First-principles data

Measurements on AlCu (body-centered orthorhombic) find a density of 5.13 g/cm³. According to DFT (PBEsol), AlCu in P-6m2 has a density of 5.649 g/cm³, a mean NN distance of 2.572 Å, a lattice parameter a of 2.759 Å, a length of lattice vector c of 4.038 Å and an average Al-site bond length (12 nearest neighbors) of 2.665 Å. According to SevenNet-l3i5 (machine-learned potential), Fe₂PtPd₃Ni₂ in Pmm2 has an atomic volume of 13.6 Å3/atom. At the DFT-LDA level, Tl₂ZnBr₄ in P2₁ shows an atomic volume of 29.5 Å3/atom. According to DFT (r2SCAN), HfZrC₂ in R-3m has a D(E) averaged from about 0.2 eV below to about 0.2 eV above E_F of 0.126 states/eV per atom. According to DFT (PBEsol), Ni₃Cu₄ in I4/mmm (at 8 GPa) has a net magnetization of 0.10 μB per atom. At the MACE-MPA-0 (machine-learned potential) level, Ga6Al2SbAs7 in P3m1 shows a B_0 of 66 GPa. According to CHGNet 0.3.0 (machine-learned potential), SnGe₉ in Imm2 (+0.75% uniaxial strain along [100]) has an atomic volume of 25.1 Å3/atom. At the DFT-LDA level, Mg₅S₄Se in I-4m2 shows an enthalpy of formation of -1.48 eV/atom. According to GFN1-xTB (tight binding), SnSi3C2Ge2 in Pm has an atomic volume of 17.0 Å3/atom. According to DFT (PBEsol), hexagonal Na3Sb in P63/mmc (remark: without LO-TO splitting) has a highest-frequency Γ mode without LO–TO splitting of 200 cm^-1. According to DFT (PBEsol), a sheet of germanium (Ge) has a mean NN distance of 2.331 Å, a thickness between the outermost atoms of 0.000 Å, a lattice parameter a of 4.038 Å and an average Ge-site bond length (3 nearest neighbors) of 2.331 Å. At the PW91 level, ZrTa₃Si₄ in Pmm2 (remark: doubtful: it includes the strain energy of another functional's geometry) shows an enthalpy of formation of -0.28 eV/atom. According to DFT (r2SCAN), Ga2Al3As5 in C2 has an atomic volume of 22.8 Å3/atom. According to DFT (PBE), Ca₂H₂ClBr in P4mm has an electron band mass of 0.68 m0. According to PBE+D3(BJ), a sheet of silicon (Si) has an average in-plane Young's modulus Y_2D of 71.48 N/m. At the DFT (PBEsol) level, chalcopyrite ZnSiAs2 in I-42d shows an elastic constant C13 of 55.98 GPa, an elastic constant C33 of 113.2 GPa, an elastic constant C44 of 57.92 GPa, a ν_VRH of 0.254, a longitudinal wave speed c_L in a polycrystal of 5.333 km/s and a polycrystalline transverse sound velocity of 3.062 km/s. Measurements on AgBiSe2 (P-3m1) find a band gap of 0.6 eV (at an unstated temperature). At the PBE0 level, silver bismuth selenide (AgBiSe₂) in R-3m shows a computed band gap E_g of 2.22 eV. At the DFT-LDA level, MnFePt6 in P4/mmm shows a net magnetization of 1.05 μB per atom. According to PET-MAD-S 1.6 (machine-learned potential), Nb₅C₂N₃ in R-3m (+1% biaxial strain in the (10-10) plane) has an atomic volume of 11.3 Å3/atom. According to r2SCAN+D3(BJ), Cd2AsCl in P3m1 (at 4.5 GPa) has an atomic volume of 24.5 Å3/atom. At the DFT (PBEsol) level, Co₂Ni₃Si₁₀ in Immm (-1% biaxial strain in the (001) plane) shows a longest Ni bond length in the first coordination shell of 2.357 Å and an out-of-plane strain ε_⊥ for the (001) orientation of 0.712 %. According to mBJ, Rb₂TaNbO₆ in Pm (on the lattice of K2TaNbO6) has a computed minimum direct band gap of 3.116 eV. Measurements on unstrained MgTe (β, wurtzite, P63mc) find a band gap of 3.49 eV (direct). At the DFT (PBEsol) level, wurtzite MgTe in P63mc (+1% biaxial strain in the (0001) plane) shows a computed minimum direct band gap of 2.328 eV. At the DFT-LDA level, SrCaHf₂O₆ in P4/mmm (remark: doubtful: it includes the strain energy of another functional's geometry) shows an enthalpy of formation of -3.74 eV/atom. According to DFT (PBEsol), a sheet of Bi₃SbTe₆ (+0.5% biaxial strain in its plane) has a mean NN distance of 3.047 Å, a thickness between the outermost atoms of 7.449 Å, a smallest first-neighbour distance of antimony of 2.955 Å and a longest Sb bond length in the first coordination shell of 3.193 Å. According to HSE06@PBE, ZrWO₅ in I4mm has a computed band gap E_g of 3.16 eV. According to rev-vdW-DF2, MoSTe in R3m (-2.4% biaxial strain in the (0001) plane) has an atomic volume of 20.5 Å3/atom. In the lab, SnGe7 (alloy, Fd-3m) shows a band gap of 0.46 eV (film, 295 K, photoluminescence peak). According to r2SCAN+SOC, SnGe₇ in Pmm2 has a computed band gap E_g of 0.00 eV. At the PBE+U level, Li₃MnNi₄O₈ in C2/m shows a maximum spin magnetic moment on a single atom of 3.120 μ_B. According to DFT (PBE), AlB2-type vanadium diboride has a D(E) averaged from about 0.2 eV below to about 0.2 eV above E_F of 0.417 states/eV per atom, an avg. Fermi velocity v_F of 4.813 10⁵ m/s, a polarization-averaged intraband plasma energy of 5.971 eV, an unscreened plasma energy in the basal plane of 5.673 eV, a free-carrier plasma energy in the c direction of 6.527 eV and a directionally averaged resistivity–mean free path product of 7.226 10⁻¹⁶ Ω m². At the DFT (PBEsol) level, WCu in Pm-3m shows a density of 15.20 g/cm³, a mean NN distance of 2.599 Å, a lattice parameter a of 3.001 Å and a minimum distance from W to any other atom of 2.599 Å. At the vdW-DF level, AlNbO4 in P-4m2 (at 20 GPa) (remark: doubtful) shows an electron band mass of 0.76 m0.